Computed values

compound & symmetry & case & theory & remark & result & observed \\
\hline
HfTiVInC & Pmmm & - & r2SCAN+SOC & - & density of states within about 0.4 eV of the Fermi level 0.662 states/eV per atom & - \\
SrPtCu & P-6m2 & - & DFT (r2SCAN) & - & density of states within about 0.2 eV of the Fermi level 0.353 states/eV per atom; mean Fermi velocity 7.135 10⁵ m/s; Drude plasma energy (mean over directions) 4.686 eV; Drude plasma energy (in the basal plane) 5.212 eV; Drude plasma energy (along c) 3.395 eV; resistivity times mean free path, ρλ (mean over directions) 16.88 10⁻¹⁶ Ω m² & - \\
MgBi2HfO6 & R3 & sheared by +1.5% between the [11-20] and [0001] axes & DFT (PBEsol) & - & energy relative to the unstrained cell 0.428 meV/atom; shear stress 0.682 GPa & - \\
KNaAsH & P3m1 & - & hybrid DFT (HSE06) & - & calculated band gap 1.41 eV & - \\
Hf2Zr2CN & Cmmm & - & DFT (r2SCAN) & - & electron-phonon coupling constant λ 0.378; electrons' mean free path at 300 K 5.582 nm & - \\
ZrTaNb & I4mm & at the lattice parameters of TiTaNb & DFT (PBEsol) & - & density of states within about 0.2 eV of the Fermi level 1.472 states/eV per atom; mean Fermi velocity 3.782 10⁵ m/s; Drude plasma energy (mean over directions) 6.639 eV; Drude plasma energy (in the basal plane) 6.997 eV; Drude plasma energy (along c) 5.858 eV; resistivity times mean free path, ρλ (mean over directions) 5.284 10⁻¹⁶ Ω m² & - \\
AuCdI3 & C2/m & - & SevenNet-0+D3(BJ) (machine-learned potential) & doubtful: it relaxed to a cell whose proportions differ from the given one's by over 8% & volume 34.0 Å³/atom & - \\
CsLiMnTe2 & I-4m2 & - & HSEsol & not the ground state & volume 31.9 Å³/atom & - \\
VZrPtS6 & P3m1 & - & r2SCAN+D3(BJ) & - & calculated band gap 0.00 eV & - \\
CaMg2Pt3 & P4/mmm & at the lattice parameters of CaMg2Au3 & hybrid DFT (HSE06) & without LO-TO splitting & highest zone-center phonon frequency 248 cm-1 & - \\
ordered Cd0.25Zn0.75Te & P-4m2 & - & hybrid DFT (HSE06) & without LO-TO splitting & highest zone-center phonon frequency 192 cm-1 & - \\
Li2InAlSe3S & P1 & - & vdW-DF2 & - & energy of mixing from Li2InAlSe4 and Li2InAlS4 in the I-4 structure 2.651 meV/atom & - \\
Li2AlInSe4 & I-4 & - & DFT (r2SCAN) & - & static dielectric constant 7.7 & - \\
PtTe2 & P-3m1 & - & PET-OMAD-S (machine-learned potential) & - & elastic constant C44 20.71 GPa; highest zone-centre vibration of the computed cell 171.4 cm⁻¹; Poisson's ratio (Hill average) 0.333; longitudinal speed of sound in a polycrystal 3.041 km/s; transverse speed of sound in a polycrystal 1.524 km/s; elastic Debye temperature 175.3 K & - \\
Cu2SnGeO6 & Pmm2 & - & DFT-LDA & not the ground state & net magnetic moment 0.09 μB/atom & - \\
V2MoRu & P4/mmm & - & RPA@r2SCAN & - & formation energy -0.29 eV/atom & - \\
IrSe2 & P42/mnm & - & DFT (PBEsol) & - & lowest optical phonon at the zone centre (negative if imaginary) -97.59 cm⁻¹ & - \\
Zr2NbN3 & Immm & - & LDA (VWN) & - & density of states within about 0.2 eV of the Fermi level 0.347 states/eV per atom & - \\
YVO4 & I41/amd & - & DFT (r2SCAN) & - & calculated band gap 3.30 eV & band gap 3.5 eV (host of activated phosphor) \\
LuNbO4 & P2/c & - & PET-OMAD-S (machine-learned potential) & - & volume 12.1 Å³/atom & - \\
AgInTe2 & R3m & - & DFT (r2SCAN) & - & volume 34.3 Å³/atom & AgInTe2 (I-42d): volume 33.02 Å³/atom (diffraction) \\
A15 V3Pd & - & - & DFT (r2SCAN) & - & density of states within about 0.2 eV of the Fermi level 1.502 states/eV per atom & - \\
LaPdGeN & P4/nmm & - & MACE-MPA-0 (machine-learned potential) & - & elastic constant C44 54.42 GPa; Poisson's ratio (Hill average) 0.298; longitudinal speed of sound in a polycrystal 4.522 km/s; transverse speed of sound in a polycrystal 2.424 km/s; elastic Debye temperature 309.5 K & - \\
ScCd2 & P6/mmm & - & BEEF-vdW & - & volume 22.6 Å³/atom & - \\
hexagonal LiO & P63/mmc & +1.5% shear strain between [0001] and [11-20] & PBE0 & - & calculated smallest direct gap 5.127 eV & unstrained LiO (P63/mmc): optical gap 3.0 eV (powder, 295 K, UV/Vis diffuse reflectance) \\
ordered GaTe0.5Se0.5 & P-6m2 & uniaxial strain ε = -2.4% along [11-20] & PET-OMAD-S+D3(BJ) (machine-learned potential) & without LO-TO splitting & highest zone-center phonon frequency 299 cm-1 & - \\
Ba2BiSbO6 & C2/m & - & hybrid DFT (HSE06) & - & volume 15.6 Å³/atom & volume 15.54 Å³/atom (diffraction) \\
In2PbGeTe2 & Cm & +1% isotropic strain within the (001) plane & rVV10 & - & energy relative to the unstrained cell 1.357 meV/atom; mean in-plane stress, positive in tension 0.595 GPa & - \\
delafossite YCuO2 & R-3m & +2% axial strain along [11-20] at fixed cross-section & DFT (r2SCAN) & - & lowest optical phonon at the zone centre (negative if imaginary) 125.3 cm⁻¹; mean electronic relative permittivity 4.598; long-wavelength refractive index (mean over directions) 2.144 & - \\
cubic CsCdCl3 & - & +4.5% isotropic strain within the (001) plane & BLYP & - & calculated band gap 1.23 eV & unstrained CsCdCl3 (P63/mmc): optical gap 4.75 eV (optical absorption) \\
AlN & F-43m & uniaxial strain ε = +1.5% along [001] & DD-RSH-CAM & - & calculated smallest direct gap 6.212 eV & AlN (F-43m): smallest direct gap 5.93 eV (film, spectroscopic ellipsometry) \\
BaMg2O3 & Immm & - & PBE0 & - & calculated smallest direct gap 5.673 eV & - \\